Computed values

formula, symmetry, system, measured, functional, remark, result
wurtzite AlN, P63mc, "Zn substituting for Al, 1 in 24", -, MACE-MPA-0 (machine-learned potential), -, substitution energy E_sub 3.08 eV
stishovite (SiO2), P42/mnm, "(110) face, t_film = 14.8 Å", SiO2 (phase not stated): mean surface energy 0.287 J/m² (surface free energy in vacuo), PBE+D3(BJ), doubtful: it includes the strain energy of another functional's geometry, surface energy γ 1.57 J m⁻²
GeSi2C2Sn, Imm2, "(100) surface, 9.3 Å film", -, GGA-PBEsol, -, electronic DOS in a window of about ±0.2 eV centered on the Fermi energy 0.239 states/eV per atom
InGaNSb, P3m1, -, -, PET-OMat-S (machine-learned potential), -, lowest optical phonon frequency at Γ (imaginary shown as negative) 51.34 cm-1
NaBeSb, P63/mmc, "Be-site B, -1.6% (0001) epitaxial strain, dopant fraction 1/8", -, GGA-PBEsol, -, lattice parameter a 4.074 Å; length of lattice vector c 9.286 Å; average distance from the dopant site to its 3 nearest neighbors 2.277 Å; ΔV/V (per-atom volumes) 0.656 %
3R-MoS2, R3m, "2D form, 4-layer-thick film", "MoS2 (2H monolayer, P63/mmc): ionisation energy 6.02 eV (monolayer, UPS)", GGA-PBEsol, doubtful, ionization potential 5.26 eV
Ta2WPtGe4, Pm, -, -, GGA-PBE, -, average volume per atom 16.5 Å3/atom
InBr, Cmcm, "2D form, 1 monolayer", -, SCAN, -, conduction band minimum below the vacuum level 2.45 eV
HfWN2, P-6m2, -, -, GGA-PBE, -, average volume per atom 11.1 Å3/atom
Cd3Hg2STe4, Cm, -, -, Stillinger-Weber (force field), -, Hill-averaged shear modulus GH 19.09 GPa; Hill Young's modulus EH 50.37 GPa; highest zone-center phonon frequency of the computed cell 330.2 cm-1; ΔH_mix relative to Hg5STe4 (Imm2) and Cd5STe4 (Imm2) 0.250 meV atom⁻¹; isotropic Poisson ratio (VRH) 0.320; longitudinal sound velocity vl (polycrystalline) 3.282 km/s
MgO, P42/mnm, "(100) face, t_film = 8.3 Å", "MgO (rock-salt, Fm-3m): ionisation energy 6.7 eV ((100) face)", AM05, -, ionization potential 5.21 eV
wurtzite ZnS, -, "(10-10) face, t_film = 6.6 Å", "bulk ZnS (2H, P63mc): band gap 3.91 eV (2 K, gap at Gamma)", PBE+D3(BJ), -, theoretical Eg 2.43 eV